silver sulfate (Ccce, No. 68) | r2SCAN+D4 | volume 16 Å³ per atom; vs expt.: Ag2SO4 (Fddd): volume 13.40 Å³/atom (diffraction)
ZnAl3ZrN5 (R3m, No. 160) | r2SCAN+rVV10 with independent particles and HSE06's gap, where absorption reaches 1 per μm (remark: by direct transitions alone, 1.14 eV above the indirect gap) | photon energy at which absorption reaches 1 per μm 3.60 eV
Ca2Tl2N (P-3m1, No. 164) | r2SCAN+rVV10, from the Fermi surface | mean plasma frequency 3.30 eV
CsYCdSe3 (Cmcm, No. 63) | r2SCAN+rVV10 | formation energy -1.6 eV per atom
gold dioxide (P4_2/mnm, No. 136) | r²SCAN | volume 12 Å³ per atom
LuGa2 (Imma, No. 74) | PBEsol | coherence length without defects 2256 nm | product of λ and the phonons' mean square energy 98 meV² | London penetration depth without defects 53 nm | logarithmic mean energy of the phonons that couple 13.5 meV
K2NaInP2 (Ibam, No. 72) | GW (G0W0@r2SCAN) | calculated band gap 2.2 eV
Li5S2Cl (R3m, No. 160) | LDA | depth of absorption at 30.4 nm by TDDFT 636.4 nm | depth of absorption at 58.4 nm by TDDFT 23.2 nm | reflectance at 30.4 nm by TDDFT 0.10 % | reflectance at 58.4 nm by TDDFT 4.5 % | depth of absorption at 30.4 nm over that at 58.4 nm 27.4
Ca2BN2(N3) (C2/m, No. 12) | HSE06 | calculated least direct gap 4.06 eV | density 2.15 g/cm³ | energy above competing phases 64 meV/atom
BaNi2H6 (P6/mmm, No. 191) | r²SCAN | volume 10 Å³ per atom
Cs2HgPdCl6 (I4/mmm) | HSE06 | calculated band gap 2.1 eV
β-potassium carbonate (C2/c, No. 15) | r²SCAN | density 2.47 g/cm³ | cohesive energy 4.89 eV/atom; vs expt.: K2CO3 (P21/c): density 2428 kg/m³ (293 K)
YZnSbTe (P3m1, No. 156) | r2SCAN+rVV10 | formation energy -0.7 eV per atom
HgIF (Cmc2_1, No. 36) | r2SCAN+D4 | magnetic moment 0.0 μB per atom
InSnF3 (R3m, No. 160) | r2SCAN with independent particles and HSE06's gap, at long wavelengths | long-wave birefringence by independent particles 0.373 | long-wave refractive index by independent particles 2.04
RbLiBeF4 (P63) | r2SCAN+rVV10 | magnetic moment 0.0 μB per atom